First-principles data

* cadmium thiogallate (CdGa₂S₄): GGA-PBEsol bulk modulus 41 GPa
* MgCo₄O₅ (R3m): MACE-MPA-0 (machine-learned potential) bulk modulus 142 GPa
* WMoSe₄ (P6̄m2): HSE06@PBE computed smallest direct gap 1.775 eV [experiment: WMoSe4 (alloy, P63/mmc): smallest direct gap = 1.6 eV (80 K, reflectance)]
* Li₈Te₃O (Pm3̄m): r²SCAN volume 18.6 Å³ per atom
* Pb2BiNbO6 (Pmm2): rVV10 (remark: doubtful) hole mass (harmonic mean over directions) 1.488 m_e
* Ge₃Si (P3̄m1): GFN1-xTB (tight binding) (remark: doubtful: the gap is so narrow that the bands may be crossed or inverted) computed smallest direct gap 0.046 eV
* Al₂SeS (P3m1), at the lattice parameters of Ga₂SeS: PBE+D3(BJ) mean distance to the nearest neighbour 2.394 Å, mean distance from the Al site to its 4 nearest neighbours 2.435 Å
* Ti₇NbN₈ (C2/m), -1% uniaxial strain parallel to [100]: GGA-PBEsol volume 9.4 Å³ per atom
* sylvite (KCl), at p = 4 GPa: GW (G0W0@PBE) computed band gap 8.56 eV [experiment: KCl (Fm-3m) at ambient pressure: band gap = 8.7 eV]
* CrBr₃, isolated sheet: r²SCAN+rVV10 ionization potential 7.02 eV
* HgPb₂TeO₆ (Fm3̄m): GGA-PBE (remark: doubtful: the gap is so narrow that the bands may be inverted) mean electron mass 0.25 electron masses
* Ba₂SrTi₃O₉ (P3m1), +1% uniaxial strain parallel to [11̄00]: rigid-ion Morse (force field) (remark: doubtful) energy relative to the unstrained cell 0.911 meV/atom, uniaxial stress, positive in tension 2.313 GPa
* Pd₃Cu (Cmmm): EAM (force field) lowest optical phonon at the zone centre (negative if imaginary) 75.22 cm⁻¹
* Ni₃PSn₂Cl (R3m), -1% uniaxial strain parallel to [112̄0]: GGA-PBE density of states within about 0.2 eV of the Fermi level 0.492 states/eV per atom, energy relative to the unstrained cell 0.439 meV/atom, uniaxial stress, positive in tension -0.778 GPa
* InAl₂GaO₆ (R3), (0001)-plane biaxial strain: +1%: BLYP+D3(BJ) mean electron mass 0.30 electron masses
* Ba₇CaZr₈O₂₄ (Pm3̄m): GGA-PBE volume 15.1 Å³ per atom
* Ni₈SiGe₇ (Pm), (001)-plane biaxial strain: +2.4%: GGA-PBE (remark: doubtful: the average over energy may be far from the value at the Fermi level itself, and can even change the other way) density of states within about 0.4 eV of the Fermi level 0.296 states/eV per atom
* FePtNi₆ (Pmm2), (001)-plane biaxial strain: +0.5%: GGA-PBEsol net moment 0.86 μB per atom
* HgBr₂ (P4₂/nmc): rev-vdW-DF2 computed band gap 1.14 eV [experiment: HgBr2 (Cmc21): band gap = 3.6 eV]
* Zn₂GeSiN₄ (Pc), +2% uniaxial strain parallel to [001]: GGA-PBEsol hole mass (harmonic mean over directions) 0.728 m_e, energy relative to the unstrained cell 3.699 meV/atom, uniaxial stress, positive in tension 5.677 GPa
* cubic perovskite CsPbBr₃: r²SCAN lattice constant a 5.934 Å, density 4.609 g/cm³, mean distance to the nearest neighbour 3.213 Å [experiment: a = 5.874 Å (perovskite, high-temperature form); CsPbBr3 (orthorhombic, Pnma): density = 4.87 g/cm³ (300 K)]
* HfNbO₄ (P4̄m2), -3.6% uniaxial strain parallel to [110]: GGA-PBE volume 10.8 Å³ per atom
* Pb₂HfRuO₆ (Fm3̄m): GGA-PBE density of states within about 0.2 eV of the Fermi level 0.291 states/eV per atom, spin polarisation near the Fermi level -96.73 %, largest spin moment on one atom 1.478 μB
* SnHfO₃ (R3̄), (0001)-plane biaxial strain: +3%: LDA (remark: doubtful: it relaxed to a cell whose proportions differ from the given one's by over 8%) hole mass (harmonic mean over directions) 0.729 m_e, energy relative to the unstrained cell 17.26 meV/atom, mean in-plane stress, positive in tension 5.770 GPa
* Ta₂Al₃C₄ (P6₃/mmc), at p = 2.5 GPa: GGA-PBEsol volume 10.9 Å³ per atom
* SiSn (Cm), -2% uniaxial strain along [010]: GGA-PBE density of states within about 0.2 eV of the Fermi level 0.082 states/eV per atom
* Ga₃Al₃As₅Sb (Cm), (001) biaxial strain, ε∥ = +2%, ε⊥ = 0: r²SCAN mean distance to the nearest neighbour 2.494 Å, shortest distance from Sb to its first shell of neighbours 2.611 Å, longest distance from Sb to its first shell of neighbours 2.650 Å
* GeSi2O6 (C2), +1.2% uniaxial strain along [001]: HSE06@PBE computed band gap 6.66 eV
* CdMgSe2 (P-6m2): PET-OMAD-S (machine-learned potential) (remark: doubtful: it includes the strain energy of another functional's geometry) energy of formation -0.62 eV per atom
* tetragonal KNbO₃, -1% uniaxial strain parallel to [100]: GGA-PBEsol computed smallest direct gap 2.461 eV
* VNbC₂ (P4/mmm): GGA-PBEsol density of states within about 0.4 eV of the Fermi level 0.497 states/eV per atom, energy relative to the R-3m order 38.53 meV/atom
* GaAl₄Sb₅ (Imm2): MACE-MPA-0 (machine-learned potential) energy of formation -0.17 eV per atom